Calculated properties

## Bi$_2$La$_4$Te (I$\bar{4}$2d)
RPBE results
E$_{ads}$ of OOH (RPBE): 1.56 eV
RPBE ΔΔE_ads (O − OOH): -4.60 eV

## InMnCuSe$_3$ (Cm)
HSE results
calculated band gap E$_g$: 1.29 eV

## Hf3CuO (Cmcm)
r²SCAN results
volume per atom: 15.8 A^3/atom

## zincblende GaAs(110)
HSE06, as a correction to r2SCAN+rVV10 results
HSE06 ionisation potential (IP): 5.28 eV
electron affinity χ calculated with HSE06: 3.84 eV
experimental value: ionisation energy = 5.47 eV ((110) face), electron affinity = 4.07 eV (single crystal, (110) face, photoelectric threshold minus gap)

## Nb$_3$Ho$_2$Si$_4$ (P2$_1$/c)
r²SCAN results
remark: 4f moments left out
net magnetic moment μ: 0.00 μ_B/atom

## Mg8Al8PO8N7 (P1)
HSE results
volume per atom: 11.6 A^3/atom

## Sn$_{16}$Zn$_{15}$PtSb$_{16}$P$_{16}$ (P1)
r2SCAN+rVV10 results
ΔE$_f$: -0.14 eV atom⁻¹

## CdBaSbF (P4/nmm)
HSE06+D3 results
volume per atom: 24.6 A^3/atom
experimental value: volume = 25.53 Å³/atom (200 K, diffraction)

## full-Heusler GaCo$_2$Sc
r²SCAN results
volumetric mass density: 7.27 g/cm³
ΔE vs. competing phases: 39 meV atom⁻¹
cohesive energy per atom: 4.43 eV atom⁻¹
Fermi-level density of states: 0.42 per eV per atom

## half-Heusler RhZrSb
r2SCAN, harmonic results
r2SCAN wavenumber of the lowest Γ-point optical phonon (negative when imaginary): 184 cm-1
highest zone-centre mode frequency from r²SCAN, neglecting LO–TO splitting: 207 cm-1
ω$_{min}$ at cell-doubling q-points (r2SCAN, negative if imaginary): 104 cm-1
most negative vibrational frequency with the r2SCAN meta-GGA (0 if all frequencies are real): 0 cm-1
maximum phonon wavenumber at the r2SCAN level: 246 cm-1
r2SCAN phonon frequency averaged over all modes: 165 cm-1

## GeAs (C2/m)
r²SCAN results
volumetric mass density: 4.75 g/cm³
ΔE vs. competing phases: -13 meV atom⁻¹
cohesive energy per atom: 3.42 eV atom⁻¹
experimental value: density = 5.37 g/cm³ (SiAs type, directly measured density)

## MgPo (F-43m)
HSE results
calculated band gap E$_g$: 1.89 eV